Calculated properties

In the lab, ZrGeO4 (I41/a) shows a highest zone-centre phonon of 802 cm⁻¹ (powder, Raman spectroscopy). Calculations on tetragonal zirconium orthogermanate [P-4m2] with rigid-ion Morse (force field) (remark: without LO-TO splitting) yield a highest zone-center phonon frequency of 1001 cm⁻¹.
With PBE+U, we obtain for otavite (CdCO3) [R-3c] a shear modulus (Hill average) of 34.28 GPa, a Young's modulus (Hill average) of 92.26 GPa, an elastic constant C11 of 184.2 GPa, an elastic constant C12 of 94.04 GPa and an elastic constant C13 of 77.75 GPa.